DFT results

orthorhombic CuGaO2 [Pna21, no. 33] by HSE06 hybrid DFT → calculated direct band gap 1.083 eV; vs experimental value: band gap = 1.47 eV (powder, diffuse reflectance absorption edge)
trigonal WSn2S4Se2 [P3m1, no. 156], at the lattice parameters of WV2S4Se2 by HSE06+D3(BJ) (remark: doubtful) → calculated direct band gap 1.153 eV
orthorhombic Ba3Ti2O7 [Imm2, no. 44], biaxially strained by -1% in the (010) plane by rSCAN → calculated direct band gap 2.472 eV
cubic SrHfPb2O6 [F-43m, no. 216], at the lattice parameters of CaHfPb2O6 by DD-RSH-CAM → calculated direct band gap 5.202 eV, median optical transition energy 9.515 eV
tetragonal Sr2ZrO2Se2 [I4/mmm, no. 139], at the lattice parameters of Sr2ZrO2S2 by CAM-B3LYP → calculated direct band gap 5.435 eV, median optical transition energy 10.36 eV
Al2Se3 [Imm2] by WC → calculated direct band gap 1.524 eV; vs experimental value: Al2Se3 (wurtzite, P63mc): band gap = 3.1 eV (298 K)
orthorhombic BaScAgTe3 [Cmcm, no. 63] by rVV10 → calculated direct band gap 0.486 eV
monoclinic CoAsO4 [C2/m, no. 12] by vdW-DF2 → calculated direct band gap 1.164 eV
triclinic C16H22N2O4S [P1, no. 1], at 2 GPa by rVV10 → calculated direct band gap 1.415 eV
SrB2PbO6 [R-3], -1.5% biaxial strain in the (0001) plane by r2SCANh → calculated direct band gap 4.282 eV
monoclinic Cd3Zn2Te4Se [Cm, no. 8], at 3 GPa by revM06 → calculated direct band gap 3.136 eV
Sr2CPNIBr [Pm], on the lattice of Ba2CPNIBr by DFT (PBEsol) → calculated direct band gap 2.795 eV
CO2 [R-3m], at 1 GPa by DFT-LDA → calculated direct band gap 6.964 eV
tetragonal CaZnSiGeN4 [I-4, no. 82], biaxially strained by +2% in the (001) plane by GLLB-SC → calculated direct band gap 3.863 eV
monoclinic SrGe2I6 [C2/m, no. 12], biaxially strained by -1% in the (001) plane by HSE06 hybrid DFT → calculated direct band gap 3.117 eV
triclinic C24H15NF6O8S8 [P-1, no. 2] by HISS+SOC → calculated direct band gap 0.774 eV
triclinic C12H14N4O6Zn [P-1, no. 2], at 1 GPa by HSE06+D3(BJ) → calculated direct band gap 4.117 eV
trigonal Be3Zn3S4Te2 [P3m1, no. 156], biaxially strained by +1.5% in the (0001) plane by HSE06 hybrid DFT → calculated direct band gap 2.345 eV, E(ε) − E(0) 4.188 meV per atom, ⟨σ∥⟩ (tension positive) 2.261 GPa
triclinic Te2O3F2 [P-1, no. 2], +3.6% [100] uniaxial strain, lateral dimensions fixed by rev-vdW-DF2 → calculated direct band gap 3.275 eV
Cu6SnMoS8 [F-43m] by DFT (PBEsol) → calculated direct band gap 0.468 eV
ZnAsP [R3m], on the lattice of HgAsP by r2SCAN meta-GGA → calculated direct band gap 1.025 eV
tetragonal GeTiO3 [P4mm, no. 99] by HSE06 hybrid DFT → calculated direct band gap 4.083 eV, median optical transition energy 8.134 eV
La3YSc2O9 [P3m1] by HSE06 hybrid DFT → calculated direct band gap 5.087 eV
orthorhombic BaGa2Se4 [Cccm, no. 66], biaxially strained by +0.75% in the (010) plane by HSE06 hybrid DFT → calculated direct band gap 3.026 eV
trigonal Pb4Sn2STe5 [P3m1, no. 156] by optB88-vdW → calculated direct band gap 0.400 eV
hexagonal SrNiO3 [P63/mmc], +1.5% uniaxial strain along [1-100] by HISS → calculated direct band gap 3.907 eV
orthorhombic K2PbI4 [Imma, no. 74] by DD-RSH-CAM → calculated direct band gap 2.325 eV
orthorhombic ScLiHfSe4 [Imma, no. 74] by SCAN+rVV10 → calculated direct band gap 1.143 eV
monoclinic Ti2SnPtS8 [P2/m, no. 10] by r2SCAN+D3(BJ) (remark: doubtful: the gap is so narrow that the bands may be crossed or inverted) → calculated direct band gap 0.729 eV
filled beta-cristobalite-type CsTaN2 by HSE06 hybrid DFT → calculated direct band gap 3.105 eV, median optical transition energy 6.777 eV; vs experimental value: band gap = 2.2 eV (powder, diffuse reflectance)
orthorhombic CuC2N3 [Cmcm, no. 63] by r2SCAN+D3(BJ) → calculated direct band gap 2.464 eV
monoclinic In2Sc3GaN6 [Pm, no. 6] by r2SCAN meta-GGA → calculated direct band gap 1.933 eV